First-principles data

Compound & Space group & System & Functional & Remark & Result & experiment \\
\hline
MgNb6O16 & P1 & - & r²SCAN & - & heat of formation -2.87 eV/atom & - \\
SbTe$_{4}$ (102) & P2$_{1}$/m & - & r2SCAN+rVV10 & - & surface energy σ 0.27 J/m² & - \\
AlAuLi$_{2}$As$_{2}$ & I$\bar{4}$2d & - & HSE06 & - & energy relative to competing phases 37 meV atom⁻¹ & - \\
Au$_{3}$AsS$_{3}$ & R3c & temperature: 600, bands: hse06, carriers: electrons, doping: 19 & AMSET without the carriers' screening of phonons (r2SCAN's bands fitted to HSE06's, with spin-orbit coupling) & - & thermoelectric power from AMSET for 10¹⁹ electrons/cm³ at 600 K -434 μV/K; maximum n-type power factor at 600 K (AMSET) 54.3 μW/(cm K²); peak n-type thermoelectric power factor S²σ at 600 K along the most favorable axis, from AMSET 56.5 μW/(cm K²); thermoelectric power factor (PF) anisotropy ratio, best/worst axis, with electron doping optimised for the best axis (AMSET, T = 600 K) 1.1; peak n-type ZT at 600 K with an assumed lattice thermal conductivity 1.74 & - \\
Al$_{4}$VTiB$_{12}$ & P6mm & - & PBEsol with the coupling to phonons & - & electronic specific heat coefficient γ 14.31 mJ/(mol K²) & - \\
Mo$_{2}$NH & I4$_{1}$/amd & - & r²SCAN & - & cell volume per atom 9.4 Å3/atom & - \\
AlRhRu$_{3}$TiZrSi & R3m & temperature: 300 & r²SCAN & without scattering by electrons & LTC in the direction of easiest heat flow at 300 K from the phonon Boltzmann equation at the r2SCAN level 15.25 W/(m K); mean κ$_{lat}$ at 300 K with no phonon–isotope scattering (r2SCAN phonon BTE) 16.16 W/(m K); κ$_{lat}$ along the a axis at 300 K from the phonon Boltzmann equation in r2SCAN 14.83 W/(m K); κ$_{lat}$,b (300 K, BTE, r2SCAN) 14.83 W/(m K); κ$_{L}$,c(300 K) from DFT (r2SCAN) + phonon BTE 15.25 W/(m K) & - \\
InSc$_{3}$O$_{6}$ & R3 & temperature: 900, bands: hse06, carriers: electrons, doping: 19 & AMSET without the carriers' screening of phonons (r2SCAN's bands fitted to HSE06's, with spin-orbit coupling) & - & thermoelectric power from AMSET for 10¹⁹ electrons/cm³ at 900 K -335 μV/K; maximum n-type power factor at 900 K (AMSET) 2.0 μW/(cm K²); peak n-type thermoelectric power factor S²σ at 900 K along the most favorable axis, from AMSET 2.2 μW/(cm K²); thermoelectric power factor (PF) anisotropy ratio, best/worst axis, with electron doping optimised for the best axis (AMSET, T = 900 K) 1.2; peak n-type ZT at 900 K with an assumed lattice thermal conductivity 0.16 & - \\
Nb$_{3}$Sb$_{3}$O$_{13}$ & Cm & - & HSE06, of the electrons alone, at long wavelengths & - & birefringence 0.181; index of refraction 2.053 & - \\
CoTmH$_{3}$ & Cmcm & - & r²SCAN & - & cell volume per atom 8.8 Å3/atom & - \\
Zn$_{2}$BaAs$_{2}$ & Pnma & - & HSE06+D3 & - & cell volume per atom 22.1 Å3/atom & volume = 23.19 Å³/atom (diffraction) \\
orthorhombic beryllium silicon nitride & Pna2$_{1}$ & - & Boltzmann equation in r2SCAN & - & ratio of coherence conductivity κ$_{c}$ to total lattice thermal conductivity κ$_{L}$ at 300 K (BTE with the r2SCAN functional) 0.16 %; κ$_{L}$ anisotropy (max/min) at 300 K from the r²SCAN phonon BTE 1.04; κ$_{lat}$ along the lowest-conductivity axis (T = 300 K, r²SCAN) 141 W/(m K); mean relative phonon linewidth at 300 K (BTE, r2SCAN) 0.16 %; BTE-calculated mean phonon thermal conductivity κ$_{ph}$ at 300 K using the r²SCAN functional 144.46 W/(m K) & - \\
half-Heusler NiScSb & F$\bar{4}$3m & temperature: 300, bands: hse06, carriers: holes, doping: 19 & phonons at Γ and the response to a field (r2SCAN) & - & zero-frequency dielectric constant ε(0) given to AMSET 20.7; effective phonon energy for polar optical scattering 31 meV & - \\
BeNaB$_{4}$ & Cmcm & - & r2SCAN, from the optical spectrum & - & intraband plasma energy ħω_p 5.09 eV & - \\
GeBr$_{2}$Cl$_{2}$ & F$\bar{4}$3m & - & r2SCAN+rVV10 & - & heat of formation -0.89 eV/atom & - \\
Mo$_{2}$V$_{2}$O$_{11}$ & P1 & - & r2SCAN+U & - & G 46 GPa; elastic modulus (E) 118 GPa & - \\
Zr$_{2}$B$_{2}$N & R$\bar{3}$m & - & PBEsol & - & G 202 GPa; elastic modulus (E) 480 GPa & - \\
AlLiGe$_{2}$Si$_{7}$As$_{2}$ & R3m & - & HSE06 & - & calculated energy gap 0.00 eV & - \\
Ni$_{14}$O$_{15}$ & C2/m & double counting: following, bands: r2scan, kelvin: 600 & r2SCAN+DMFT at 600 K, paramagnetic, with an assumed rate for phonons & - & electrical resistivity at 600 K from dynamical mean-field theory 396 μΩ·cm & - \\
Zn$_{2}$Ni$_{4}$CoSi$_{8}$ & R$\bar{3}$m & - & r²SCAN & - & cell volume per atom 13.1 Å3/atom & - \\
Li2SmScFe2H12 & I-42d & - & r²SCAN & - & heat of formation -0.50 eV/atom & - \\
YTiTaO6 & Pna21 & - & r²SCAN & - & calculated minimum direct band gap 3.71 eV & - \\
Hf$_{5}$B$_{2}$CTe$_{2}$ & R$\bar{3}$m & - & r²SCAN & - & heat of formation -0.82 eV/atom & - \\
Li$_{7}$I$_{8}$ & C2 & - & r2SCAN+D4 & - & static k value 5.0 & - \\